When Li3PS2Se2 (Fmm2) (uniaxial strain ∥ [001]: -1.5%) is calculated with DFT (PBE), the a-axis lattice constant is 9.012 Å, the cell parameter along the b axis is 9.244 Å, the cell parameter along the c axis is 8.334 Å, the ρ_calc is 2.620 g/cc, the mean nearest-neighbour distance is 2.271 Å and the shortest bond length from P to its first coordination sphere is 2.070 Å.
We ran rigid-ion Morse (force field) on TiGeSi2O8 (Immm) (+2% biaxial strain in the (100) plane) and found that its average volume per atom is 9 Å^3/atom.
We ran PBE+D3(BJ) on Cu2ZnSnO4 (P4mm) (at 1 GPa) and found that its average volume per atom is 13 Å^3/atom.
We ran DFT (PBE) on Al2PAs (P-4m2) and found that its incompressibility is 74 GPa.
We ran DFT (PBE) on MgZn3S4 (Amm2) and found that its average volume per atom is 21 Å^3/atom.
We ran DFT (PBEsol) on MgZnO2 (Cm) (-1% biaxial strain in the (010) plane) and found that its longest center-to-vertex distance in the Zn coordination polyhedron is 1.994 Å and its strain along the (010) plane normal is 1.107 %.
We ran PET-MAD-S 1.6 (machine-learned potential) on Ta2Nb3N5 (R-3m) and found that its VRH shear modulus G is 83.75 GPa, its Young's modulus (Voigt–Reuss–Hill average) is 225.2 GPa, its single-crystal elastic constant C11 is 350.1 GPa, its single-crystal elastic constant C12 is 164.4 GPa, its single-crystal elastic constant C13 is 210.0 GPa and its single-crystal elastic constant C33 is 304.2 GPa.
We ran DFT (PBE) on SnSi3Ge4 (P3m1) and found that its D(E) averaged from about 0.2 eV below to about 0.2 eV above EF is 0.086 states/eV per atom.
When C11b molybdenum disilicide is calculated with optB88-vdW (remark: without LO-TO splitting), the highest-frequency Γ mode without LO–TO splitting is 413 cm^-1. When it is measured, the highest zone-centre phonon is 440 cm⁻¹ (Raman scattering).
When In3PAs2 (I-4m2) (-1.5% (001) biaxial strain) is calculated with DFT (PBEsol), the average volume per atom is 27 Å^3/atom.
We ran DFT (PBE) on a 2D slab of gallium telluride and found that its E_vac − E_CBM is 3.9 eV.
We ran rev-vdW-DF2 on Ca3SnI8 (P3m1) (-0.5% (0001) biaxial strain) and found that its calculated minimum direct energy gap is 2.212 eV.